DFT results

Q: What does PBE+D3(BJ) give for a two-dimensional (2D) nanosheet of Sb2SSeTe (parallel-stacked bilayer, Te on top of Sb)?
A: The a is 4.041 Å, the mean distance to the closest neighbouring atom is 2.854 Å, the thickness excluding van der Waals radii is 16.64 Å and the interlayer separation d (center to center) is 9.779 Å.

Q: What does GGA-PBEsol give for trigonal Ru2Ni in P-3m1?
A: The a is 2.629 Å, the unit-cell edge length c is 6.300 Å, the density is 11.48 g/cm3, the mean distance to the closest neighbouring atom is 2.590 Å and the mean interatomic distance between nickel and its 12 nearest neighbouring atoms is 2.610 Å.

Experiment gives WSi2 (I4/mmm) a = 3.212, c = 7.835 Å (MoSi2 type) and a density of 9870 kg/m³ (C11b).
Task: estimate the LDA result for C11b WSi2.
Answer: a 3.185 Å, unit-cell edge length c 7.772 Å, density 10.11 g/cm3, mean distance to the closest neighbouring atom 2.578 Å and mean interatomic distance between silicon and its 10 nearest neighbouring atoms 2.598 Å

Task: estimate the rev-vdW-DF2 result for a two-dimensional (2D) nanosheet of Bi2SeTe2 (parallel-stacked bilayer, Te on top of Se).
Answer: a 4.306 Å, mean distance to the closest neighbouring atom 3.034 Å, thickness excluding van der Waals radii 18.62 Å and interlayer separation d (center to center) 11.15 Å

Q: What does GGA-PBEsol give for tetragonal AlFeCo2 in P4/mmm?
A: The a is 3.942 Å, the unit-cell edge length c is 2.860 Å, the density is 7.498 g/cm3, the mean distance to the closest neighbouring atom is 2.435 Å and the mean interatomic distance between aluminum and its 8 nearest neighbouring atoms is 2.435 Å.

Q: What does PBE+D3(BJ) give for a two-dimensional (2D) nanosheet of MoSe2 (bilayer, 180° twist, Se on top of Mo)?
A: The a is 3.280 Å, the mean distance to the closest neighbouring atom is 2.529 Å, the thickness excluding van der Waals radii is 9.738 Å and the interlayer separation d (center to center) is 6.384 Å.

Q: What does PBE+D3(BJ) give for 1T-SnSSe?
A: The a is 3.754 Å, the unit-cell edge length c is 5.910 Å, the density is 5.288 g/cm3, the mean distance to the closest neighbouring atom is 2.643 Å and the mean interatomic distance between tin and its 6 nearest neighbouring atoms is 2.657 Å.

Q: What does PBE+D3(BJ) give for a two-dimensional (2D) nanosheet of PtSSe (parallel-stacked bilayer, Se on top of Pt)?
A: The a is 3.620 Å, the mean distance to the closest neighbouring atom is 2.442 Å, the thickness excluding van der Waals radii is 8.040 Å and the interlayer separation d (center to center) is 5.469 Å.

Q: What does rev-vdW-DF2 give for a two-dimensional (2D) nanosheet of GeSb2Se4 (bilayer, one layer rotated by 180°, Se over deeper-lying Se)?
A: The a is 3.997 Å, the mean distance to the closest neighbouring atom is 2.787 Å, the thickness excluding van der Waals radii is 23.78 Å and the interlayer separation d (center to center) is 13.29 Å.

Task: estimate the rev-vdW-DF2 result for a two-dimensional (2D) nanosheet of SnSb2Te4.
Answer: a 4.335 Å, mean distance to the closest neighbouring atom 3.073 Å and thickness excluding van der Waals radii 11.17 Å

In experiments on Ti2InN (P63/mmc), a = 3.07, c = 13.97 Å (hexagonal) and the density is 6.54 g/cm³ (hexagonal, X-ray density).
Task: estimate the r²SCAN result for hexagonal Ti2InN in P6_3/mmc.
Answer: a 3.073 Å, unit-cell edge length c 14.04 Å, density 6.495 g/cm3, mean distance to the closest neighbouring atom 2.318 Å and mean interatomic distance between indium and its 12 nearest neighbouring atoms 3.024 Å

Task: estimate the rev-vdW-DF2 result for a two-dimensional (2D) nanosheet of PbSe.
Answer: a 4.025 Å, mean distance to the closest neighbouring atom 2.805 Å and thickness excluding van der Waals radii 1.570 Å

Task: estimate the PBE+D3(BJ) result for a two-dimensional (2D) nanosheet of MoTe2.
Answer: a 3.502 Å, mean distance to the closest neighbouring atom 2.719 Å and thickness excluding van der Waals radii 3.637 Å

Q: What does GGA-PBE give for tetragonal Ga3As2Bi in I-4m2?
A: The a is 4.232 Å, the unit-cell edge length c is 17.94 Å, the density is 5.871 g/cm3, the mean distance to the closest neighbouring atom is 2.563 Å and the mean interatomic distance between bismuth and its 4 nearest neighbouring atoms is 2.715 Å.

Task: estimate the GGA-PBE result for tetragonal ordered Cs0.5Na0.5Au in P4/mmm.
Answer: a 3.923 Å, unit-cell edge length c 8.019 Å, density 7.398 g/cm3, mean distance to the closest neighbouring atom 3.207 Å and mean interatomic distance between cesium and its 14 nearest neighbouring atoms 3.838 Å

Q: What does GGA-PBEsol give for hexagonal CrMoN2 in P6_3/mmc?
A: The a is 2.741 Å, the unit-cell edge length c is 10.85 Å, the density is 8.279 g/cm3, the mean distance to the closest neighbouring atom is 2.050 Å and the mean interatomic distance between chromium and its 6 nearest neighbouring atoms is 2.014 Å.

Q: What does PBE+D3(BJ) give for a two-dimensional (2D) nanosheet of HfSeTe (bilayer, 180° twist, Te on top of Hf)?
A: The a is 3.809 Å, the mean distance to the closest neighbouring atom is 2.738 Å, the thickness excluding van der Waals radii is 9.893 Å and the interlayer separation d (center to center) is 6.519 Å.

Q: What does GGA-PBEsol give for tetragonal EuIn2Si2 in P4mm?
A: The a is 4.378 Å, the unit-cell edge length c is 7.120 Å, the density is 5.328 g/cm3, the mean distance to the closest neighbouring atom is 2.790 Å and the mean interatomic distance between silicon and its 5 nearest neighbouring atoms is 2.847 Å.

Task: estimate the GGA-PBE result for tetragonal Al3PAs2 in I-4m2.
Answer: a 4.001 Å, unit-cell edge length c 16.95 Å, density 3.204 g/cm3, mean distance to the closest neighbouring atom 2.439 Å and mean interatomic distance between aluminum and its 4 nearest neighbouring atoms 2.449 Å

Q: What does PBE+D3(BJ) give for a two-dimensional (2D) nanosheet of WSTe (2L, θ = 180°, S-over-hollow registry)?
A: The a is 3.328 Å, the mean distance to the closest neighbouring atom is 2.525 Å, the thickness excluding van der Waals radii is 9.988 Å and the interlayer separation d (center to center) is 6.582 Å.

Task: estimate the GGA-PBE result for hexagonal ordered Hf0.5Zr0.5N in P-6m2.
Answer: a 3.174 Å, unit-cell edge length c 5.471 Å, density 10.36 g/cm3, mean distance to the closest neighbouring atom 2.281 Å and mean interatomic distance between nitrogen and its 6 nearest neighbouring atoms 2.287 Å

Q: What does PBE+D3(BJ) give for a sheet of BiAsSe2Te?
A: The a is 4.020 Å, the mean distance to the closest neighbouring atom is 2.832 Å and the thickness excluding van der Waals radii is 6.852 Å.

Task: estimate the rev-vdW-DF2 result for a two-dimensional (2D) nanosheet of SrPbPI (parallel-stacked bilayer, Pb on top of Sr).
Answer: a 4.293 Å, mean distance to the closest neighbouring atom 2.997 Å, thickness excluding van der Waals radii 13.80 Å and interlayer separation d (center to center) 8.527 Å

Q: What does PBE+D3(BJ) give for a two-dimensional (2D) nanosheet of ordered AlSe0.5S0.5 (parallel-stacked bilayer, Se on top of S)?
A: The a is 3.635 Å, the mean distance to the closest neighbouring atom is 2.383 Å, the thickness excluding van der Waals radii is 13.37 Å and the interlayer separation d (center to center) is 8.551 Å.

When GaN (P63mc) is measured, a = 3.189, c = 5.182 Å (hexagonal, 300 K) and the density is 6.11 g/cm³.
Task: estimate the GGA-PBEsol result for GaN.
Answer: a 3.183 Å, unit-cell edge length c 5.186 Å, density 6.112 g/cm3, mean distance to the closest neighbouring atom 1.946 Å and mean interatomic distance between gallium and its 4 nearest neighbouring atoms 1.948 Å

Experiment gives Si (Fd-3m) a = 5.43 Å (face-centred cubic) and a density of 2.33 g/cm³ (bulk).
Task: estimate the GGA-PBE result for Si.
Answer: a 5.475 Å, density 2.273 g/cm3, mean distance to the closest neighbouring atom 2.371 Å and mean interatomic distance between silicon and its 4 nearest neighbouring atoms 2.371 Å

Task: estimate the GGA-PBE result for orthorhombic ZrTiN in Pmn2_1.
Answer: a 3.174 Å, lattice constant b 5.196 Å, unit-cell edge length c 5.196 Å, density 5.934 g/cm3, mean distance to the closest neighbouring atom 2.152 Å and mean interatomic distance between zirconium and its 3 nearest neighbouring atoms 2.257 Å

In experiments on AuSn4 (Ccce), a = 6.547, b = 11.757, c = 6.496 Å (X-ray diffraction, on the paper's own axes). In experiments on AuSn4 (η, PtSn4 type, Aea2), the density is 9.2 g/cm³.
Q: What does GGA-PBE give for eta-AuSn4 in Ccce?
A: The a is 6.611 Å, the lattice constant b is 11.97 Å, the unit-cell edge length c is 6.661 Å, the density is 8.464 g/cm3, the mean distance to the closest neighbouring atom is 2.914 Å and the mean interatomic distance between tin and its 4 nearest neighbouring atoms is 3.012 Å.

Q: What does rev-vdW-DF2 give for a two-dimensional (2D) nanosheet of GeSb2Te4 (bilayer, parallel stacking, Te above subsurface Te)?
A: The a is 4.256 Å, the mean distance to the closest neighbouring atom is 2.986 Å, the thickness excluding van der Waals radii is 24.98 Å and the interlayer separation d (center to center) is 13.90 Å.

Experiment gives HfSiO4 (tetragonal, I41/amd) a density of 7 g/cm³ (298 K).
Q: What does GGA-PBEsol give for orthorhombic HfSiO4 in Cmmm?
A: The a is 6.329 Å, the lattice constant b is 6.501 Å, the unit-cell edge length c is 2.945 Å, the density is 7.414 g/cm3, the mean distance to the closest neighbouring atom is 1.848 Å and the mean interatomic distance between silicon and its 6 nearest neighbouring atoms is 1.841 Å.

Task: estimate the PBE+D3(BJ) result for a two-dimensional (2D) nanosheet of BiSbTe3.
Answer: a 4.291 Å, mean distance to the closest neighbouring atom 3.051 Å and thickness excluding van der Waals radii 7.499 Å

As measured, Tc (P63/mmc) has a density of 11.46 g/cm³ (293 K, macroscopic).
Task: estimate the GGA-PBE result for cubic Tc in Fm-3m.
Answer: a 3.868 Å, density 11.23 g/cm3, mean distance to the closest neighbouring atom 2.735 Å and mean interatomic distance between technetium and its 12 nearest neighbouring atoms 2.735 Å